Computed values

LaRu (P6$_3$/mmc, no. 194) was studied in GGA-PBEsol (remark: doubtful), where its density of states within about 0.2 eV of the Fermi level equals 0.547 states/eV per atom.
Within HSE, K$_3$Cd$_2$Cl$_7$ (I4/mmm, no. 139) (in the Rb$_3$Cd$_2$Cl$_7$ lattice) is found to have a calculated smallest direct gap of 4.270 eV.
Within HLE16, YSeI (Pmmn, no. 59) ((001) in-plane biaxial strain of -2%) is found to have a calculated band gap of 2.82 eV.
Within HSE, In$_4$AlPAs$_4$ (Imm2, no. 44) (uniaxially strained by +2% along [100]) is found to have a calculated band gap of 0.87 eV.
Within r2SCAN+rVV10+SOC, YCuMg$_5$ (P4/mmm, no. 123) is found to have a formation energy of -0.02 eV/atom.
Within LDA, Zn$_3$Al (C2/m, no. 12) ((010) in-plane biaxial strain of +2%) is found to have a density of states within about 0.2 eV of the Fermi level of 0.293 states/eV per atom and a mean in-plane stress, positive in tension of 1.748 GPa.
Within GGA-PBEsol, YInNb2O8 (P2) is found to have a volume of 12.3 Å³/atom.
When unstrained BaSbO3 (breathing-distorted cubic perovskite, Fm-3m) is measured, the smallest direct gap is 2.54 eV (powder, 300 K, diffuse reflectance spectroscopy). Within r²SCAN, BaSbO$_3$ (R$\bar{3}$, no. 148) (-2.25% biaxial (11$\bar{2}$0) strain at constant perpendicular cell length) is found to have a calculated smallest direct gap of 2.098 eV.
CsHgInI6 (P312) was studied in r²SCAN (remark: without LO-TO splitting), where its highest zone-center phonon equals 141 cm-1.
Within r2SCAN+D3(BJ), 1T-HfSe$_2$ (pressurized to 3 GPa) (remark: without LO-TO splitting) is found to have a highest zone-center phonon of 230 cm-1.
Ge$_3$O$_4$ (P2$_1$/c, no. 14) (uniaxially strained by +1.5% along [001]) was studied in rVV10, where its calculated smallest direct gap equals 2.905 eV.
CdHfN$_2$ (R$\bar{3}$m, no. 166) was studied in GGA-PBEsol (remark: without LO-TO splitting), where its highest zone-center phonon equals 736 cm-1.
As measured, KZnF3 (Pm-3m) has a volume of 13.29 Å³/atom (diffraction). Within AFQMC, perovskite KZnF$_3$ is found to have a volume of 13.3 Å³/atom.
Within GGA-PBEsol, WMoIrPt (Pmmm, no. 47) is found to have a transverse speed of sound in a polycrystal of 3.214 km/s and an elastic Debye temperature of 433.2 K.
Within HSE, HfPtZn (Cmcm, no. 63) is found to have a formation energy of -0.96 eV/atom.
TiPdB (P-3m1) was studied in GGA-PBEsol, where its bulk modulus equals 192 GPa.